- rock-salt CdS in Fm-3m: r2SCAN meta-GGA lattice constant a 5.453 Å [experiment: a = 5.464 Å (powder)]
- As<sub>2</sub>GaIn<sub>5</sub>P<sub>4</sub> in P3m1, neutral As antisite on the In site (site 5 of 5), 36-atom cell: r2SCAN0 calculated widest gap near the Fermi level 1.138 eV, calculated gap between filled and empty levels 1.138 eV, net spin moment of the cell 0.000 μB, largest spin moment on one atom 0.000 μB
- Hf2Zr2N3 in P-1, neutral N vacancy (next to 2 Hf and 4 Zr), 28-atom cell, from the pure elements: PET-MAD-S 1.6 (machine-learned potential) defect formation energy 4.4 eV
- Pt8PdAl2 in P-1, neutral Al vacancy, 33-atom cell: r2SCAN meta-GGA mean outward shift of the defect site's first shell of neighbours -0.037 Å, largest shift of a host atom 0.154 Å
- yttrium gallium telluride (Y<sub>6</sub>GaTe<sub>5</sub>) in C2/m, La-for-Y substitution (site 1 of 2), 1 in 18: OFR2 (remark: doubtful: it includes the strain energy of another functional's geometry) substitution energy -0.4 eV
- Mg3Y3Au2Cu in P31m: SOGGA11 density of states within about 0.4 eV of the Fermi level 0.798 states/eV per atom
- AlCsH<sub>6</sub>KLi in F-43m: SevenNet-0+D3(BJ) (machine-learned potential) bulk modulus 21 GPa
- CrWN2 in Cm, Co substituting for Cr, 1 in 8: HSE12s net spin moment of the cell 0.998 μB, largest spin moment on one atom 3.124 μB
- Au<sub>13</sub>Cu<sub>2</sub> intermetallic in P-1, In-for-Au substitution (site 6 of 7), 1 in 26: HISS density of states within about 0.4 eV of the Fermi level 0.205 states/eV per atom
- SrNb6Sn6 in P6/mmm, neutral Sn vacancy (site 1 of 3), 26-atom cell, from the pure elements: MACE-MPA-0 (machine-learned potential) defect formation energy 3.0 eV
- Se<sub>2</sub>Te in R-3m, 2D sheet, 1 layer: HISS calculated smallest direct gap 1.638 eV
- ScMo<sub>5</sub> intermetallic in C2/m, (1 0 0) surface, 19.1 Å film: OFR2 density of states within about 0.2 eV of the Fermi level 0.854 states/eV per atom
- zirconium tungsten molybdenum nitride (ZrW<sub>2</sub>MoN<sub>2</sub>) in P4mm: HSE06 hybrid DFT density of states within about 0.4 eV of the Fermi level 0.435 states/eV per atom, shear modulus (Hill average) 84.17 GPa, Young's modulus (Hill average) 229.7 GPa, elastic constant C11 394.1 GPa, elastic constant C12 345.1 GPa, elastic constant C13 202.1 GPa
- potassium tantalum oxide (KTaO<sub>3</sub>) in Pm-3m, Sr-for-K substitution, 25% Sr: r2SCAN meta-GGA lattice constant a 4.000 Å, mean distance from the doped site to its 12 nearest neighbours 2.789 Å, change in volume per atom 0.739 %
- TiWMoAl intermetallic in F-43m: PBEsol+DMFT largest lasting moment of a d shell in the paramagnet 0.211 μB, largest instantaneous moment of a d shell 1.649 μB, mass enhancement of the quasiparticles 1.119
- Ti6Co7Al16 in Fm-3m, neutral Co vacancy (site 1 of 2), 29-atom cell, from the pure elements: HSE06 hybrid DFT (remark: doubtful: it includes the strain energy of another functional's geometry) defect formation energy 0.6 eV